Computed values

We ran MEAM (force field) on CoNi5 (P4/mmm) (+1.5% biaxial strain in the (001) plane) and found that its E(ε) − E(0) is 3.680 meV atom⁻¹ and its average in-plane stress (tensile positive) is 3.536 GPa.
We ran DFT-PBEsol on IrCoPbO₆ (P3̄1m, #162) and found that its theoretical bandgap is 0.00 eV.
We ran BEEF-vdW on La₂Ag₃Ni (Pmm2, #25) and found that its density of states within about 0.2 eV of the Fermi energy is 0.835 states/eV per atom.
We ran PET-OMat-S (machine-learned potential) on RuTi2O6 (P312) (-0.75% biaxial strain in the (0001) plane) and found that its E(ε) − E(0) is 1.150 meV atom⁻¹ and its average in-plane stress (tensile positive) is -2.325 GPa.
When InYTe₂ (Cccm, #66) is calculated with DFT (r2SCAN), the ρ is 6.069 g/cm³, the nearest-neighbor distance averaged over all atoms is 3.246 Å, the cell parameter a is 3.890 Å, the b is 16.50 Å, the c lattice constant is 7.825 Å and the average nearest-neighbor distance at the 7-coordinate Te site is 3.281 Å.
When YFe₂Al₂ (I4/mmm, #139) is calculated with r²SCAN+rVV10, the magnetic moment is 0.77 μB/atom.
When NaCdI₃ (R3̄, #148) (+1% biaxial strain in the (0001) plane) is calculated with vdW-DF2, the theoretical bandgap is 1.66 eV.
When Hf₈Ni₄As₃P (Cm, #8) (+1.5% biaxial strain in the (001) plane, other dimensions held) is calculated with hybrid DFT (HSE06), the theoretical bandgap is 0.00 eV.
When In₆S₂Se₂Te₅ (C2/m, #12) is calculated with TM (remark: doubtful: it includes the strain energy of another functional's geometry), the formation energy from the elements is -0.40 eV/atom.
When SrPtCl₆ (R3̄m, #166) is calculated with DFT (LDA), the theoretical bandgap is 1.42 eV.
We ran r²SCAN+rVV10 on SiH₂ClI (Pna2₁, #33) and found that its cell volume per atom is 23.5 Å3/atom.
When LiH₃N₃C₃S₃Cl (R3m, #160) is calculated with hybrid DFT (HSE06), the theoretical minimum direct energy gap is 3.242 eV and the hole eff. mass (directional harmonic avg.) is 1.096 m0.
When In₄SnC₂S (P6̄m2, #187) is calculated with DFT-PBEsol, the formation energy from the elements is 0.50 eV/atom.
When Ta₂FeSi₂ (P4/mbm, #127) is calculated with PET-OMat-S (machine-learned potential), the formation energy from the elements is -0.49 eV/atom.
In the lab, unstrained Ba3SrTa2O9 (P63/m) shows a volume of 16.35 Å³/atom (diffraction). We ran hybrid DFT (HSE06) on Ba3SrTa2O9 (P63/m) (+0.8% biaxial strain in the (0001) plane) and found that its cell volume per atom is 16.7 Å3/atom.
When HfZn3Ga3 (R-3m) (-1.5% biaxial strain in the (0001) plane, other dimensions held) is calculated with hybrid DFT (HSE06), the theoretical bandgap is 0.00 eV.